First-principles data

| Compound | Symmetry | Case | experiment | Method | Remark | Result |
|---|---|---|---|---|---|---|
| C4H5F3O3 | P-1, triclinic | - | a = 5.863, b = 5.987, c = 9.609 Å (single crystal, 100 K, single-crystal X-ray diffraction, on the paper's own axes) | HSE06+D3 | - | a-axis length 5.813 Å; ρ 1.812 g cm⁻³; ⟨dNN⟩ 1.168 Å; shortest center-to-vertex distance in the C coordination polyhedron 1.086 Å; d_max from C to its first coordination shell 1.543 Å |
| FeMgPd6 | Fmm2, orthorhombic | - | - | DFT (r2SCAN) | - | a-axis length 5.548 Å; lattice parameter b 5.551 Å; c 15.42 Å; ρ 10.05 g cm⁻³; ⟨dNN⟩ 2.719 Å |
| Fe6GaGe | P4/mmm, tetragonal | +3% biaxial strain in the (001) plane | - | DFT-PBEsol | - | a-axis length 3.701 Å; c 6.859 Å; ρ 8.440 g cm⁻³; ⟨dNN⟩ 2.521 Å; shortest center-to-vertex distance in the Fe coordination polyhedron 2.519 Å; d_max from Fe to its first coordination shell 2.617 Å |
| AlGeHf | Cmcm, orthorhombic | +0.75% biaxial strain in the (001) plane | - | DFT (r2SCAN) | - | a-axis length 3.871 Å; lattice parameter b 14.55 Å; c 3.796 Å; ρ 8.639 g cm⁻³; ⟨dNN⟩ 2.722 Å; shortest center-to-vertex distance in the Hf coordination polyhedron 2.728 Å |
| SSe3Zn4 | Amm2, orthorhombic | -1.5% uniaxial strain along [010] | - | DFT (r2SCAN) | - | a-axis length 3.957 Å; lattice parameter b 7.795 Å; c 11.29 Å; ρ 5.061 g cm⁻³; ⟨dNN⟩ 2.387 Å; shortest center-to-vertex distance in the S coordination polyhedron 2.345 Å |
| O8TiV3 | Pm, monoclinic | - | - | DFT (r2SCAN) | - | a-axis length 5.753 Å; lattice parameter b 3.687 Å; c 8.871 Å; ρ 2.901 g cm⁻³; ⟨dNN⟩ 1.774 Å; angle between the a and c axes of the conventional cell 90.67 deg |
| BiS3Sb3Te3 | Imm2, orthorhombic | at 4 GPa | - | DFT (r2SCAN) | - | a-axis length 3.743 Å; lattice parameter b 5.710 Å; c 24.43 Å; ρ 6.698 g cm⁻³; ⟨dNN⟩ 2.798 Å; shortest center-to-vertex distance in the Te coordination polyhedron 2.855 Å |
| CsO2Sc | R-3m, rhombohedral | - | - | DFT-PBEsol | - | a-axis length 3.304 Å; c 19.91 Å; ρ 5.556 g cm⁻³; ⟨dNN⟩ 2.373 Å |
| Au4K4PbSn | C2, monoclinic | - | - | DFT (r2SCAN) | - | a-axis length 11.20 Å; lattice parameter b 6.722 Å; c 8.168 Å; ρ 6.984 g cm⁻³; ⟨dNN⟩ 3.004 Å; angle between the a and c axes of the conventional cell 100.8 deg |
| HfS2SeTe3Zr2 | P1, triclinic | Cm order with 44% unlike pairs | - | r²SCAN+D3(BJ) | - | a-axis length 3.815 Å; lattice parameter b 7.482 Å; c 9.559 Å; ρ 5.895 g cm⁻³; ⟨dNN⟩ 2.676 Å |
| TiCo7 | P-6m2 | +0.75% biaxial strain in the (0001) plane | - | DFT-PBEsol | doubtful | a-axis length 5.014 Å; c 3.998 Å; ρ 8.784 g cm⁻³; ⟨dNN⟩ 2.447 Å; shortest center-to-vertex distance in the Co coordination polyhedron 2.416 Å; d_max from Co to its first coordination shell 2.598 Å |
| Ce2S2Te | I4/mmm, tetragonal | - | - | DFT-PBEsol | - | a-axis length 4.421 Å; c 13.54 Å; ρ 5.921 g cm⁻³; ⟨dNN⟩ 2.890 Å |